Simulation summary

Task: estimate the r2SCAN meta-GGA result for NiCo₂Si₆(112̄0) surface (space group P3̄m1) (3.8 Å slab).
Answer: average nearest-neighbour interatomic distance 2.270 Å, geometric slab thickness excluding atomic radii 2.092 Å and shortest nearest-neighbor distance 2.252 Å

Q: What does r2SCAN meta-GGA give for P incorporated on the C sublattice (site 3 of 4) in Si₂CGe (space group P3m1) (sublattice concentration 1/12)?
A: The substitution energy E_sub is -0.55 eV.

Task: estimate the DFT (PBEsol) result for the (0001) surface of β-Sn3N4 (space group P63/m) (6.9 Å film).
Answer: IP 5.29 eV
In the lab, Sn3N4 (Fd-3m) shows an ionisation energy of 5.9 eV (film).

Task: estimate the DFT (PBEsol) result for a (100) film of RuO2 (about 9 Å thick, with S for the outermost O).
Answer: E_vac − EF 5.45 eV

Task: estimate the DFT (PBE) result for Co (space group Fm-3m).
Answer: density of electronic states g(E) within roughly 0.4 eV on either side of the Fermi level 1.152 states/eV per atom, spin polarisation of the electronic states near the Fermi level -68.04 % and largest local spin magnetic moment μ_spin 1.642 μB
As measured, Co (cubic close-packed (fcc), nanocrystalline, Fm-3m) has an ordered moment of 1.8 μB (film, 21.6 nm, for Co, 300 K, SQUID magnetometry).

Q: What does SevenNet-l3i5 (machine-learned potential) give for indium monoantimonide(110) surface (14.1 Å slab)?
A: The surface formation energy is 0.28 J/m².

Q: What does DFT (PBEsol) give for the (100) surface of Ga2AlAsSb2 (space group I-4m2) (10.7 Å film)?
A: The surface formation energy is 0.40 J/m².

Task: estimate the DFT (PBE) result for C incorporated on the N sublattice in a sheet of zirconium nitride bromide (sublattice concentration 1/8).
Answer: E_vac − EF 6.38 eV

Task: estimate the DFT (PBEsol) result for germanium(IV) oxide(110) surface (space group C222₁) (13.2 Å slab).
Answer: electron affinity χ 6.32 eV

Q: What does DFT (PBEsol) give for beta-diplatinum silicide?
A: The density of electronic states g(E) within roughly 0.2 eV on either side of the Fermi level is 0.203 states/eV per atom.

Task: estimate the DFT-LDA result for the (010) surface of ZrTiSi4 (space group Amm2) (3.6 Å film).
Answer: E_vac − EF 4.58 eV

Task: estimate the DFT (PBEsol) result for the neutral Al vacancy (site 3 of 3) in GaAlP₂ (space group P3m1) (supercell of 36 atoms).
Answer: largest local spin magnetic moment μ_spin 0.237 μB

Q: What does DFT-LDA give for Fe3Ni (space group Cmmm)?
A: The density of electronic states g(E) within roughly 0.2 eV on either side of the Fermi level is 0.947 states/eV per atom, the mean Fermi velocity ⟨vF⟩ is 3.030 10⁵ m/s, the spin polarisation of the electronic states near the Fermi level is -31.49 % and the largest local spin magnetic moment μ_spin is 2.569 μB.

Q: What does DFT (PBEsol) give for a neutral Ge vacancy (next to 4 Si) in SnGe5Si2 (space group P3m1) (32-atom cell)?
A: The density of electronic states g(E) within roughly 0.4 eV on either side of the Fermi level is 0.196 states/eV per atom.

Task: estimate the PW91 result for the (110) surface of B2 ScAg (space group Pm-3m) (4.9 Å film).
Answer: density of electronic states g(E) within roughly 0.2 eV on either side of the Fermi level 1.259 states/eV per atom

Task: estimate the DFT (PBE) result for Pt₂GeSi(010) surface (space group Pmc2₁) (12.2 Å slab).
Answer: E_vac − EF 4.62 eV